First-principles data

4Hb-TaSe2 (P63/mmc) by r2SCAN+D3(BJ) => lattice constant a 3.466 Å, lattice constant c 25.23 Å [observed: a = 3.455, c = 25.149 Å (diffraction)]
Hg2CuTi-type Mn2CoGe, Zn-for-Co substitution (Zn_Co), dopant: Zn, 12.5% by DFT (PBEsol) (remark: doubtful) => lattice constant a 5.672 Å, mean distance from the doped site to its 8 nearest neighbours 2.500 Å, change in volume per atom 1.296 %
Ba4As (I4/m), K substituting for Ba, 1 in 20 by DFT (PBEsol) => lattice constant a 10.76 Å, lattice constant c 4.139 Å, mean distance from the doped site to its 4 nearest neighbours 3.730 Å, change in volume per atom 0.570 %
Cd5SSe3Te (R3m) by HSE06 hybrid DFT => lattice constant a 4.365 Å, lattice constant c 53.55 Å, density 5.405 g/cm³, mean distance to the nearest neighbour 2.644 Å, shortest distance between two atoms 2.552 Å
lanthanum indium antimonide (La6In2Sb), (10-10) thin film, thickness t ≈ 8 Å (ordered-cell indices) by DFT (PBEsol) => lattice constant a 4.378 Å, lattice constant b 8.709 Å, mean distance to the nearest neighbour 3.232 Å, height between the outermost atoms 5.470 Å
Yb2Si2O7 (C2/m) by r2SCAN meta-GGA => lattice constant a 6.788 Å, lattice constant b 8.877 Å, lattice constant c 4.752 Å, β of the conventional cell 102.1 ° [observed: a = 6.796, b = 8.873, c = 4.708 Å (298 K, powder X-ray diffraction, on the paper's own axes)]
Pd16Se7 (I-43m), Pt substituting for Pd (6-fold site), 1 in 32 by r2SCAN meta-GGA => lattice constant a 9.254 Å, mean distance from the doped site to its 6 nearest neighbours 2.651 Å, change in volume per atom -0.071 %
Ti3Rh2In3 intermetallic (P-62m) by r2SCAN meta-GGA => lattice constant a 7.278 Å, lattice constant c 3.069 Å
cobalt gallium germanide (CoGaGe) (P4/nmm), Cu-for-Co substitution (Cu_Co), 1/8 substitution by DFT (PBEsol) => lattice constant a 3.934 Å, lattice constant c 5.467 Å, mean distance from the doped site to its 12 nearest neighbours 2.605 Å, change in volume per atom 0.987 %
Ga7P6As (R3m) by r2SCAN meta-GGA => lattice constant a 3.876 Å, lattice constant c 66.47 Å
SrRuSn3 (I4mm), Ga substituting for Sn (6-fold site), 1 in 15 by r2SCAN meta-GGA => lattice constant a 4.810 Å, lattice constant c 11.13 Å, mean distance from the doped site to its 2 nearest neighbours 2.381 Å, change in volume per atom -0.524 %
ordered MgIn0.8Al0.2 (P4/mmm) by r2SCAN meta-GGA => lattice constant a 3.199 Å, lattice constant c 21.45 Å, density 4.598 g/cm³, mean distance to the nearest neighbour 3.098 Å, shortest distance between two atoms 3.003 Å
gold gallium telluride (AuGa5Te8) (C2), Sb-for-Te substitution (Sb_Te) (site 2 of 4), 1/16 substitution by r2SCAN meta-GGA => lattice constant a 8.485 Å, lattice constant b 12.02 Å, lattice constant c 8.530 Å, mean distance from the doped site to its 3 nearest neighbours 2.614 Å, change in volume per atom -0.547 %
Zr8Bi intermetallic (I4/mmm) by r2SCAN meta-GGA => lattice constant a 9.915 Å, lattice constant c 4.276 Å, density 7.417 g/cm³, mean distance to the nearest neighbour 3.136 Å, shortest distance between two atoms 3.110 Å
C40 chromium disilicide, Te-for-Si substitution (Te_Si), 1/18 substitution by r2SCAN meta-GGA => lattice constant a 4.422 Å, lattice constant c 6.415 Å, mean distance from the doped site to its 10 nearest neighbours 2.622 Å, change in volume per atom 4.277 %
Mg2VO4 (Fd-3m), Ti substituting for Mg, 1 in 8 by DFT (PBEsol) => lattice constant a 8.348 Å, mean distance from the doped site to its 6 nearest neighbours 2.000 Å, change in volume per atom 0.726 %
Sr2PdZn intermetallic (R3m) by r2SCAN meta-GGA => lattice constant a 4.427 Å, lattice constant c 23.66 Å, density 4.307 g/cm³, mean distance to the nearest neighbour 2.907 Å, shortest distance between two atoms 2.556 Å
Y2ScGa9 intermetallic (P4/mmm) by DFT (PBEsol) => lattice constant a 4.154 Å, lattice constant c 12.50 Å
MgIn2GeO6 (R3), N-for-O substitution (N_O) (site 2 of 2), 1/24 substitution by HSE06 hybrid DFT => lattice constant a 5.253 Å, lattice constant c 13.88 Å, mean distance from the doped site to its 4 nearest neighbours 2.164 Å, change in volume per atom 0.693 %
TiSi2 (C2/c), Be substituting for Si (12-fold site), 1 in 20 by r2SCAN meta-GGA => lattice constant a 3.526 Å, lattice constant b 13.44 Å, lattice constant c 3.559 Å, mean distance from the doped site to its 12 nearest neighbours 2.736 Å, change in volume per atom -0.885 %
CoGa2 (Cmcm) by r2SCAN meta-GGA => lattice constant a 3.719 Å, lattice constant b 12.57 Å, lattice constant c 10.36 Å, density 8.168 g/cm³, mean distance to the nearest neighbour 2.434 Å, shortest distance between two atoms 2.351 Å
lanthanum nickel copper silicide (La2NiCuSi4) (Amm2) by r2SCAN meta-GGA => lattice constant a 4.110 Å, lattice constant b 4.251 Å, lattice constant c 16.78 Å
Ni3Ga7 intermetallic (Im-3m), Pd-for-Ni substitution (Pd_Ni), 1/12 substitution by r2SCAN meta-GGA => lattice constant a 8.395 Å, mean distance from the doped site to its 9 nearest neighbours 2.567 Å, change in volume per atom 1.300 %
Co5Ag3 intermetallic (P3m1), Au-for-Ag substitution (Au_Ag) (site 2 of 3), dopant: Au, 16.7% by r2SCAN meta-GGA => lattice constant a 2.663 Å, lattice constant c 17.53 Å, mean distance from the doped site to its 12 nearest neighbours 2.790 Å, change in volume per atom 0.534 %